First-principles data

We ran PET-OMAD-S (machine-learned potential) on In2HfZn3 (P4/mmm, tetragonal) and found that its elastic tensor component C44 is 27.47 GPa and its Poisson's ratio from the Hill-averaged bulk and shear moduli is 0.427. When Ag2InGaTe4 (I-42m, tetragonal) is calculated with DFT-PBEsol, the elastic tensor component C44 is 21.52 GPa, the Poisson's ratio from the Hill-averaged bulk and shear moduli is 0.353, the polycrystalline longitudinal sound velocity is 3.342 km/s, the polycrystalline transverse sound velocity is 1.593 km/s and the Debye temperature from elastic constants is 169.1 K. We ran MACE-MPA-0 (machine-learned potential) on Mg6Rh2Pd (P-3m1, trigonal) and found that its elastic tensor component C44 is 26.33 GPa, its Poisson's ratio from the Hill-averaged bulk and shear moduli is 0.309, its polycrystalline longitudinal sound velocity is 4.858 km/s, its polycrystalline transverse sound velocity is 2.554 km/s and its Debye temperature from elastic constants is 329.5 K. When TaNiCu2 (P4/mmm, tetragonal) is calculated with PET-OMat-S (machine-learned potential), the elastic tensor component C44 is 114.2 GPa, the Poisson's ratio from the Hill-averaged bulk and shear moduli is 0.402, the polycrystalline longitudinal sound velocity is 4.354 km/s, the polycrystalline transverse sound velocity is 1.762 km/s and the Debye temperature from elastic constants is 251.8 K. When BaZn2AgGe (I4mm) is calculated with PET-MAD-S 1.6 (machine-learned potential), the elastic tensor component C44 is 26.67 GPa, the Poisson's ratio from the Hill-averaged bulk and shear moduli is 0.315, the polycrystalline longitudinal sound velocity is 3.537 km/s, the polycrystalline transverse sound velocity is 1.839 km/s and the Debye temperature from elastic constants is 217.5 K. We ran MACE-MPA-0+D3(BJ) (machine-learned potential) on Sc2O2S (P-3m1) and found that its elastic tensor component C44 is 84.41 GPa, its Poisson's ratio from the Hill-averaged bulk and shear moduli is 0.261, its polycrystalline longitudinal sound velocity is 7.719 km/s, its polycrystalline transverse sound velocity is 4.389 km/s and its Debye temperature from elastic constants is 611.4 K. We ran PET-OMat-S (machine-learned potential) on Ti4GePN2 (P-6m2, hexagonal) and found that its elastic tensor component C44 is 133.1 GPa, its Poisson's ratio from the Hill-averaged bulk and shear moduli is 0.268, its polycrystalline longitudinal sound velocity is 7.514 km/s, its polycrystalline transverse sound velocity is 4.232 km/s and its Debye temperature from elastic constants is 602.2 K. We ran PET-OMAD-S (machine-learned potential) on α-cristobalite silica and found that its elastic tensor component C44 is 67.72 GPa, its Poisson's ratio from the Hill-averaged bulk and shear moduli is -0.274, its polycrystalline longitudinal sound velocity is 5.251 km/s, its polycrystalline transverse sound velocity is 4.092 km/s and its Debye temperature from elastic constants is 528.6 K. In experiments on it, the C44 is 67.2 GPa (single crystal, Brillouin scattering), the Poisson's ratio is -0.16 (α-cristobalite, average over directions) and the Debye temperature is 475 K (cristobalite, low-temperature limit). In experiments on SiO2 (amorphous), the longitudinal speed of sound is 5968 m/s, or 5.968 km/s (293 K, fused silica) and the transverse speed of sound is 3.75 km/s (approximate). When Rb2AgRhH6 (P-3m1, trigonal) is calculated with PET-MAD-S 1.6 (machine-learned potential), the elastic tensor component C44 is 6.99 GPa and the Poisson's ratio from the Hill-averaged bulk and shear moduli is 0.261. When Cu2Ag2Zn (I4/mmm, tetragonal) is calculated with PET-OMat-S (machine-learned potential), the elastic tensor component C44 is 55.70 GPa, the Poisson's ratio from the Hill-averaged bulk and shear moduli is 0.395, the polycrystalline longitudinal sound velocity is 3.861 km/s, the polycrystalline transverse sound velocity is 1.608 km/s and the Debye temperature from elastic constants is 221.3 K. When ThTl2F6 (P-62m, hexagonal) is calculated with SevenNet-l3i5 (machine-learned potential), the elastic tensor component C44 is 8.64 GPa, the Poisson's ratio from the Hill-averaged bulk and shear moduli is 0.393, the polycrystalline longitudinal sound velocity is 2.726 km/s, the polycrystalline transverse sound velocity is 1.147 km/s and the Debye temperature from elastic constants is 146.6 K. We ran vdW-DF on Mg2SiTe4 (I-42m, tetragonal) and found that its elastic tensor component C44 is 17.77 GPa, its maximum zone-centre phonon frequency ω_max of the modelled cell is 331.2 1/cm, its Poisson's ratio from the Hill-averaged bulk and shear moduli is 0.302, its polycrystalline longitudinal sound velocity is 3.198 km/s, its polycrystalline transverse sound velocity is 1.703 km/s and its Debye temperature from elastic constants is 170.4 K.